compound & space group & case & measured & theory & remark & result \\
\hline
Y$_3$NbO$_7$ & Cmmm, orthorhombic & under 5 GPa & - & DFT-r2SCAN & - & lattice parameter a 7.258 Å; unit-cell edge length b 10.41 Å; unit-cell edge length c 3.796 Å; theoretical density 5.459 g/cm3; average nearest-neighbor distance 2.074 Å; d$_{min}$(Nb–first shell) 1.898 Å \\
2H-tin disulfide & P$\bar{3}$m1, trigonal & - & a = 3.62, c = 5.85 Å (CdI2 type), density = 4.5 g/cm³ (berndtite, synthetic) & PBE+D3(BJ) & - & lattice parameter a 3.667 Å; unit-cell edge length c 5.800 Å; theoretical density 4.494 g/cm3; average nearest-neighbor distance 2.582 Å; d$_{min}$(S–first shell) 2.582 Å; longest S bond length in the first coordination shell 2.582 Å \\
Li6CS & P-6m2 & - & - & DFT-PBEsol & doubtful & lattice parameter a 3.970 Å; unit-cell edge length c 7.172 Å; average nearest-neighbor distance 2.167 Å; longest C bond length in the first coordination shell 2.525 Å \\
HfNbNO$_3$ & P2$_1$, monoclinic & - & - & DFT-r2SCAN & - & lattice parameter a 5.045 Å; unit-cell edge length b 5.079 Å; unit-cell edge length c 5.283 Å; theoretical density 8.285 g/cm3; average nearest-neighbor distance 2.011 Å; conventional unit cell angle β 99.15 degrees \\
Hf$_3$TiB$_4$ & Cmmm, orthorhombic & under 12 GPa & - & DFT-PBEsol & - & lattice parameter a 6.546 Å; unit-cell edge length b 9.270 Å; unit-cell edge length c 3.287 Å; theoretical density 10.43 g/cm3; average nearest-neighbor distance 2.284 Å; d$_{min}$(Hf–first shell) 2.319 Å \\
LiNiAlF$_6$ & P321, trigonal & - & - & PBE+U & - & lattice parameter a 8.446 Å; unit-cell edge length c 4.563 Å \\
W$_2$Re$_2$S$_4$TeSe$_3$ & Pm, monoclinic & under 1.5 GPa & - & PBE+D3(BJ) & - & lattice parameter a 5.580 Å; unit-cell edge length b 3.198 Å; unit-cell edge length c 12.41 Å; theoretical density 9.244 g/cm3; average nearest-neighbor distance 2.444 Å; d$_{min}$(Re–first shell) 2.360 Å \\
InB$_7$P$_8$ & Pmm2, orthorhombic & - & - & r²SCAN+D3(BJ) & - & lattice parameter a 3.262 Å; unit-cell edge length b 7.194 Å; unit-cell edge length c 11.69 Å; theoretical density 2.652 g/cm3; average nearest-neighbor distance 1.878 Å; d$_{min}$(B–first shell) 1.772 Å \\
VNbO$_4$ & Cmmm, orthorhombic & [010] axis strained uniaxially by +3% & - & DFT-PBE & - & lattice parameter a 6.632 Å; unit-cell edge length b 6.932 Å; unit-cell edge length c 2.972 Å; theoretical density 5.051 g/cm3; average nearest-neighbor distance 1.998 Å; d$_{min}$(V–first shell) 1.978 Å \\
huanzalaite (magnesium tungstate) & - & -0.8% (100) biaxial strain & MgWO4 (wolframite, P2/c): a = 4.689, b = 5.675, c = 4.928 Å (powder x-ray diffraction, on the paper's own axes); unstrained MgWO4 (P2/c): density = 6.89 g/cm³ & DFT-PBEsol & - & lattice parameter a 4.725 Å; unit-cell edge length b 5.636 Å; unit-cell edge length c 4.893 Å; theoretical density 6.936 g/cm3; average nearest-neighbor distance 1.880 Å; d$_{min}$(W–first shell) 1.803 Å \\
Th2N2BrCl & P21/m & - & - & DFT-r2SCAN & - & lattice parameter a 7.362 Å; unit-cell edge length b 4.093 Å; unit-cell edge length c 8.193 Å; theoretical density 8.172 g/cm3; average nearest-neighbor distance 2.643 Å; conventional unit cell angle β 90.29 degrees \\
Sn5Ge11 & P3m1 & - & - & DFT-r2SCAN & - & lattice parameter a 4.213 Å; unit-cell edge length c 27.65 Å; theoretical density 5.442 g/cm3; average nearest-neighbor distance 2.527 Å; d$_{min}$(Sn–first shell) 2.607 Å; longest Sn bond length in the first coordination shell 2.842 Å \\
Cd5S4Se & R3m & - & - & DFT-PBEsol & - & lattice parameter a 4.162 Å; unit-cell edge length c 51.03 Å; theoretical density 5.007 g/cm3; average nearest-neighbor distance 2.536 Å \\
TiTaNb$_2$N$_4$ & P3m1, trigonal & +1.5% (0001) biaxial strain & - & DFT-r2SCAN & - & lattice parameter a 3.002 Å; unit-cell edge length c 10.87 Å; theoretical density 9.217 g/cm3; average nearest-neighbor distance 2.192 Å; d$_{min}$(N–first shell) 2.168 Å; longest N bond length in the first coordination shell 2.230 Å \\
niobium oxide arsenate & P4/nmm, tetragonal & [110] axis strained uniaxially by +1% & - & DFT-PBE & - & lattice parameter a 6.788 Å; unit-cell edge length c 4.133 Å; theoretical density 4.323 g/cm3; average nearest-neighbor distance 1.726 Å; d$_{min}$(O–first shell) 1.705 Å; longest O bond length in the first coordination shell 1.778 Å \\
WReSe4 & P-6m2 & - & - & rev-vdW-DF2 & - & lattice parameter a 3.306 Å; unit-cell edge length c 12.93 Å; theoretical density 9.304 g/cm3; average nearest-neighbor distance 2.540 Å \\
CrGaO3 & R32 & +2.25% biaxial strain in the (0001) plane & - & DFT-PBEsol & - & lattice parameter a 5.109 Å; unit-cell edge length c 13.04 Å; theoretical density 5.737 g/cm3; average nearest-neighbor distance 1.968 Å; d$_{min}$(O–first shell) 1.958 Å; longest O bond length in the first coordination shell 2.078 Å \\
In$_2$SeS & - & nanosheet & - & DFT-PBEsol & - & lattice parameter a 3.919 Å; average nearest-neighbor distance 2.580 Å; z$_{max}$ − z$_{min}$ of the atomic positions 5.249 Å \\
La$_5$YO$_9$ & Cm, monoclinic & -3.6% (010) biaxial strain & - & DFT-PBEsol & - & lattice parameter a 19.34 Å; unit-cell edge length b 4.018 Å; unit-cell edge length c 5.777 Å; theoretical density 6.859 g/cm3; average nearest-neighbor distance 2.324 Å; d$_{min}$(O–first shell) 2.192 Å \\
Mg2TiGeO6 & R3 & - & - & DFT-PBEsol & - & lattice parameter a 5.017 Å; unit-cell edge length c 13.76 Å; theoretical density 4.403 g/cm3; average nearest-neighbor distance 1.903 Å; d$_{min}$(Ge–first shell) 1.853 Å; longest Ge bond length in the first coordination shell 1.993 Å \\
Fe$_5$Co$_4$Pt$_2$Ni$_3$ & P4mm, tetragonal & - & - & DFT-PBE & - & lattice parameter a 2.885 Å; unit-cell edge length c 20.28 Å; theoretical density 10.64 g/cm3; average nearest-neighbor distance 2.462 Å; d$_{min}$(Pt–first shell) 2.635 Å; longest Pt bond length in the first coordination shell 3.014 Å \\
CoNi$_4$Si$_{10}$ & Immm, orthorhombic & - & - & DFT-PBEsol & - & lattice parameter a 3.800 Å; unit-cell edge length b 5.340 Å; unit-cell edge length c 19.00 Å; theoretical density 4.951 g/cm3; average nearest-neighbor distance 2.306 Å; d$_{min}$(Si–first shell) 2.294 Å \\
Gd2Pd2Bi & P4/mbm & - & - & PBE+U & - & lattice parameter a 7.832 Å; unit-cell edge length c 3.878 Å \\
InGaAsSb & R3m, rhombohedral & +1% (0001) biaxial strain & - & DFT-PBE & - & lattice parameter a 4.431 Å; unit-cell edge length c 21.37 Å; theoretical density 5.227 g/cm3; average nearest-neighbor distance 2.599 Å; d$_{min}$(In–first shell) 2.703 Å; longest In bond length in the first coordination shell 2.873 Å \\
delta-AuSn & P63/mmc & -4.5% biaxial strain in the (11-20) plane & unstrained AuSn (NiAs type, P63/mmc): density = 11.6 g/cm³; unstrained AuSn (δ, P63/mmc): a = 4.323, c = 5.517 Å & DFT-PBEsol & - & lattice parameter a 4.258 Å; unit-cell edge length c 5.285 Å; theoretical density 12.05 g/cm3; average nearest-neighbor distance 2.736 Å; d$_{min}$(Sn–first shell) 2.830 Å; longest Sn bond length in the first coordination shell 2.862 Å \\
ZrTi3Si2Ge2 & Pmm2 & - & - & DFT-PBEsol & - & lattice parameter a 3.705 Å; unit-cell edge length b 7.505 Å; unit-cell edge length c 4.551 Å; theoretical density 5.724 g/cm3; average nearest-neighbor distance 2.624 Å \\
β-copper(I) tetraiodomercurate(II) & - & - & a = 6.07, c = 12.15 Å (powder), density = 6.116 g/cm³ (tetragonal (red)) & DFT-PBE & - & lattice parameter a 6.156 Å; unit-cell edge length c 12.91 Å; theoretical density 5.670 g/cm3; average nearest-neighbor distance 2.672 Å; d$_{min}$(Cu–first shell) 2.635 Å; longest Cu bond length in the first coordination shell 2.635 Å \\
InGaPAs & R3m, rhombohedral & +2.4% (0001) biaxial strain & - & DFT-r2SCAN & - & lattice parameter a 4.187 Å; unit-cell edge length c 39.77 Å; theoretical density 4.792 g/cm3; average nearest-neighbor distance 2.498 Å; d$_{min}$(Ga–first shell) 2.447 Å; longest Ga bond length in the first coordination shell 2.532 Å \\
alumina & R$\bar{3}$, rhombohedral & +0.8% (0001) biaxial strain & unstrained Al2O3 (phase not stated): density = 4 g/cm³ (300 K) & DFT-PBEsol & - & lattice parameter a 4.871 Å; unit-cell edge length c 13.44 Å; theoretical density 3.678 g/cm3; average nearest-neighbor distance 1.870 Å; d$_{min}$(O–first shell) 1.854 Å; longest O bond length in the first coordination shell 2.025 Å \\
Zn$_2$Ga$_2$S$_5$ & P$\bar{3}$m1, trigonal & - & - & PBE+D3(BJ) & - & lattice parameter a 3.543 Å; unit-cell edge length c 14.39 Å; theoretical density 4.569 g/cm3; average nearest-neighbor distance 2.435 Å \\
IrAsF & P3m1 & at 2 GPa & - & rev-vdW-DF2 & - & lattice parameter a 3.585 Å; unit-cell edge length c 4.296 Å; theoretical density 9.937 g/cm3; average nearest-neighbor distance 2.368 Å; avg. NN distance at the Ir site (6 neighbors) 2.377 Å \\
MnFeCo2Ni4 & Pmm2 & +0.75% biaxial strain in the (001) plane & - & DFT-PBEsol & - & lattice parameter a 3.503 Å; unit-cell edge length b 3.517 Å; unit-cell edge length c 6.933 Å; theoretical density 9.008 g/cm3; average nearest-neighbor distance 2.451 Å; d$_{min}$(Ni–first shell) 2.434 Å \\